First-principles data

Compound	Symmetry	measured	Functional	Mean atomic volume [Å³ per atom]
Y3PtGa3Si2	P-62m	-	r2SCAN	19.3
Sc6FeP2	Pmc21	-	r2SCAN	19.1
Ba2Mg3Pd2	C2/m	-	r2SCAN	27.4
Ba8RhCuAu2	P2/m	-	r2SCAN	46.6
Mg4Zn2In5	P2/m	-	r2SCAN	21.6
SrB12Cl12	P31c	-	r2SCAN	21.0
Li2FeV(PO4)2F2	P-1	-	r²SCAN+U	10.9
Np2Se5	P42/nmc	volume = 22.57 Å³/atom (100 K, diffraction)	r2SCAN	23.5
sodium zinc orthosilicate (Na2ZnSiO4)	Pna21	Na2ZnSiO4 (Pc): volume = 12.51 Å³/atom (diffraction)	r2SCAN	12.5
YTh3P4	Pm-3m	-	r2SCAN	24.8
Ba3Si4As6	P21/m	-	r²SCAN+rVV10	26.1
Mo3Cr3Ge2	Pmm2	-	r2SCAN	14.1